First-principles data

compound & space group & theory & V/N [Å3/atom] & expt. \\
\hline
Ba$_{2}$ZnIn$_{3}$ & #8 & r2SCAN+rVV10 & 30.2 & - \\
BiTe & P-3m1 & vdW-DF-cx & 33.9 & volume = 33.94 Å³/atom (diffraction) \\